Computed values

DFT (PBEsol) run on LiNbRhTl (space group F-43m) (remark: doubtful) finished: static relative permittivity = 40.8
rSCAN run on SnS (space group P2₁/m), (001) plane strained biaxially by +2%, remaining dimensions unchanged finished: computed energy band gap = 0.82 eV; vs expt.: unstrained SnS (orthorhombic (GeS-type, Pnma)): band gap 1.09 eV (single crystal, 300 K, optical absorption)